sillenite-type Bi12SiO20: calculated and measured properties

Highest zone-center phonon (calculated without LO-TO splitting). Calculations give 838 cm⁻¹ with DFT-HSE06, 835 cm⁻¹ with DFT-r2SCAN and 848 cm⁻¹ with r²SCANh. Experiment gives 822 cm⁻¹ (90 K, infrared reflectivity) and 827 cm⁻¹ (single crystal, low-temperature Raman scattering).

Lattice constant a. Calculations give 10.1 Å with revPBE+D3, 10.15 Å with DFT-r2SCAN, 10.12 Å with optB86b-vdW, 10.03 Å with HSEsol, 10.45 Å with RPBE, 10.08 Å with MS2, 10.15 Å with rev-vdW-DF2, 10.31 Å with LAK, 9.947 Å with DFT (LDA), 10.12 Å with SCAN, 10.16 Å with PBE0, 10.07 Å with DFT-PBEsol, 10.07 Å with vdW-DF-cx and 10.28 Å with DFT-PBE. In the lab it is 10.1 Å (cubic, single crystal), 10.104 Å (sillenite, single crystal), 10.103 Å (single crystal) and 10.104 Å (cubic, 296 K).

Volume. Calculations give 15.74 Å³/atom with PBE+D3, 17.07 Å³/atom with revPBE, 14.91 Å³/atom with DFT (LDA), 15.48 Å³/atom with DFT-PBEsol, 15.98 Å³/atom with optB88-vdW, 15.59 Å³/atom with r²SCAN+D4, 17.31 Å³/atom with RPBE, 15.53 Å³/atom with MS2, 16.46 Å³/atom with DFT-PBE, 15.53 Å³/atom with r²SCAN+D3, 15.71 Å³/atom with optB86b-vdW, 15.83 Å³/atom with DFT-r2SCAN, 15.9 Å³/atom with PBE0 and 17.5 Å³/atom with BLYP. Experiment gives 15.63 Å³/atom (diffraction).

Static dielectric constant. Calculations give 52.8 with DFT-HSE06, 43.5 with r²SCANh and 41.7 with DFT-r2SCAN. Experiment gives 56 (dc) and 55 (single crystal, effective value for photorefractive grating).

C44. Calculations give 17.2 GPa with PBE0, 25.5 GPa with optB88-vdW, 19.3 GPa with vdW-DF2, 18.5 GPa with DFT-PBE, 26.1 GPa with PBE+D3, 16.2 GPa with DFT-HSE06, 7.9 GPa with revPBE, 25.9 GPa with DFT-PBEsol, 27.2 GPa with r²SCAN+rVV10, 22.8 GPa with DFT-r2SCAN, 25.8 GPa with rev-vdW-DF2, 28.9 GPa with HSE06+D3, 29.7 GPa with DFT (LDA) and 25.4 GPa with rVV10. Measurements give 24.7 GPa (cubic, single crystal, 298 K) and 25 GPa (295 K, piezoelectric resonance).

Young's modulus. Calculations give 88.2 GPa with r²SCAN+D4, 84.9 GPa with PBE+D3, 85.1 GPa with DFT-PBEsol, 80 GPa with DFT-r2SCAN, 75.7 GPa with AM05, 65.4 GPa with DFT-HSE06, 96.8 GPa with DFT (LDA), 90 GPa with r²SCAN+D3, 87 GPa with HSEsol, 68.1 GPa with PBE0, 97.3 GPa with HSE06+D3, 65 GPa with DFT-PBE, 66.5 GPa with BEEF-vdW and 90.2 GPa with vdW-DF-cx. In the lab it is 84 GPa.

Shear modulus. Calculations give 33.4 GPa with DFT-PBEsol, 33.4 GPa with PBE+D3, 36 GPa with r²SCAN+rVV10, 33.6 GPa with revTPSS, 26 GPa with PBE0, 25 GPa with DFT-HSE06, 31 GPa with DFT-r2SCAN, 35.1 GPa with r²SCAN+D3, 14.3 GPa with BLYP, 38.3 GPa with HSE06+D3, 32.8 GPa with optB88-vdW, 25.4 GPa with vdW-DF2, 25.2 GPa with DFT-PBE and 38 GPa with DFT (LDA). Measurements give 33 GPa.